Within r2SCAN, Ca2Co4Ge3P [P4mm] is found to have a bulk modulus of 102 GPa.

Within r2SCAN, tetragonal Mg$_{4}$PdRh$_{3}$ [I4/mmm] is found to have a bulk modulus of 123 GPa.

orthorhombic Al$_{3}$Cu$_{2}$PdSc$_{2}$Zr [Amm2] was studied in r2SCAN, where its bulk modulus equals 117 GPa.

Within r2SCAN, Heusler GaMnRu$_{2}$ [Fm$\bar{3}$m] is found to have a bulk modulus of 225 GPa.

Within r2SCAN, monoclinic Al$_{2}$(HPO$_{3}$)$_{3}$·4H$_{2}$O [P2$_{1}$] is found to have a bulk modulus of 35 GPa.

orthorhombic IrLaNi$_{4}$ [Cmmm] was studied in r2SCAN, where its bulk modulus equals 160 GPa.

Within r²SCAN+rVV10, tetragonal ordered Mg$_{0.5}$Hg$_{0.25}$Cd$_{0.25}$Se [I$\bar{4}$2m] is found to have a bulk modulus of 52 GPa.

Within r²SCAN+U, BaSr7MnTi7O24 [R3m] is found to have a bulk modulus of 174 GPa.

hexagonal AlPtZr [P$\bar{6}$2c] was studied in r2SCAN, where its bulk modulus equals 166 GPa.

perovskite NaO$_{3}$Os was studied in r2SCAN, where its bulk modulus equals 167 GPa. When it is measured, the bulk modulus is 152 GPa (orthorhombic perovskite, synchrotron XRD compression to 41 GPa).

orthorhombic In$_{2}$ScY [Pmmm] was studied in r2SCAN, where its bulk modulus equals 66 GPa.

orthorhombic In$_{3}$LaMgNi [Pmma] was studied in r2SCAN, where its bulk modulus equals 69 GPa.